First-principles data

Task: estimate the DFT-LDA result for GeSi2O6 in C2 (-1% uniaxial strain along [001]).
Answer: theoretical Eg (direct) 4.576 eV

Task: estimate the PBE0 result for rhombohedral barium titanate in R3m ((0001) in-plane biaxial strain of -1.5%).
Answer: theoretical Eg (direct) 4.590 eV
Measurements on unstrained BaTiO3 (P4mm) find a smallest direct gap of 3.05 eV (298 K, optical absorption).

Q: What does GGA-PBE give for tetragonal SnSiO₄ in P-42₁m (using the SnGeO₄ cell parameters)?
A: The theoretical Eg (direct) is 0.817 eV.

Q: What does SCAN give for tetragonal Sn₂HfBa₃O₉ in P4/mmm?
A: The theoretical Eg (direct) is 2.426 eV.

Task: estimate the HSE06@PBE result for cubic magnesium silicide.
Answer: theoretical Eg (direct) 2.591 eV
In the lab, Mg2Si (Fm-3m) shows a smallest direct gap of 2.17 eV.

Task: estimate the HSE06@PBE result for orthorhombic Al₄PAs₃ in Pmm2 ((001) in-plane biaxial strain of +3%).
Answer: theoretical Eg (direct) 1.777 eV

Task: estimate the r2SCAN+rVV10 result for hexagonal MoWSe₄ in P-6m2.
Answer: theoretical Eg (direct) 1.384 eV
Measurements on MoWSe4 (alloy, P63/mmc) find a smallest direct gap of 1.56 eV (optical absorption at room temperature).

Task: estimate the SCAN result for AlBNP in P-6m2.
Answer: theoretical Eg (direct) 1.129 eV

Q: What does RPBE give for monoclinic Ta₂ScYO₈ in C2 (+1.5% (001) biaxial strain, out-of-plane dimension fixed)?
A: The theoretical Eg (direct) is 3.909 eV.

Q: What does DFT-LDA give for orthorhombic Sn₂ZrHfO₈ in Cmm2?
A: The theoretical Eg (direct) is 2.356 eV.

Q: What does GGA-PBE give for CdSe in P63/mmc (on the lattice of CdS)?
A: The theoretical Eg (direct) is 0.550 eV.
When unstrained CdSe (P63mc) is measured, the band gap is 1.7 eV (bulk).

Task: estimate the GGA-PBEsol result for rhombohedral Zn₃CdMg₂O₆ in R3 (-1.2% [0001] uniaxial strain).
Answer: theoretical Eg (direct) 1.227 eV